Simulation summary

Crystal & Space group & Case & lab value & Functional & Remark & Electron effective mass [electron masses] \\
\hline
Al$_{3}$AsSb$_{2}$ & P3m1, #156 & +3% uniaxial strain along [0001] & - & WC & doubtful: the gap is so narrow that the bands may be inverted & 0.08 \\
zinc-blende AlAs & F-43m & - & electron mass 0.71 m_e (density-of-states, X minimum) & DFT-PBEsol & - & 0.31 \\
NaCl-type barium sulfide & - & -1% biaxial strain in the (001) plane & - & PBE+D3(BJ)+SOC & doubtful & 0.43 \\
3C-SiC & F-43m & +4.5% biaxial strain in the (110) plane & unstrained SiC (zincblende, F-43m): electron mass 0.31 m_e & RPBE & - & 0.31 \\
AlYN$_{2}$ & P3m1, #156 & - & - & DFT-PBEsol & - & 0.25 \\
zinc-blende boron arsenide & - & - & - & GFN1-xTB (tight binding) & - & 0.35 \\
GaAl$_{2}$N$_{3}$ & I4/mmm, #139 & on the lattice of Sc2GaN3 & - & DFT-r2SCAN & doubtful & 0.38 \\
ordered Mg$_{0.5}$Zn$_{0.5}$O & P-6m2, #187 & - & - & r²SCAN+D3(BJ) & - & 0.27 \\
wurtzite zinc sulfide & P6$_{3}$mc, #186 & -3% biaxial strain in the (0001) plane, other dimensions held & unstrained ZnS (P63mc): electron mass 0.28 m_e (experimental value quoted from Madelung's 1992 compilation) & DFT-PBE & - & 0.19 \\
HgNa$_{2}$Se$_{2}$ & I4/mmm, #139 & - & - & DFT-r2SCAN & - & 0.30 \\
cesium auride & Pm-3m, #221 & +2.4% biaxial strain in the (110) plane, other dimensions held & - & WC & doubtful & 0.22 \\
ordered Sc$_{0.25}$Ga$_{0.5}$Al$_{0.25}$N & P-42m, #111 & - & - & rSCAN & - & 0.28 \\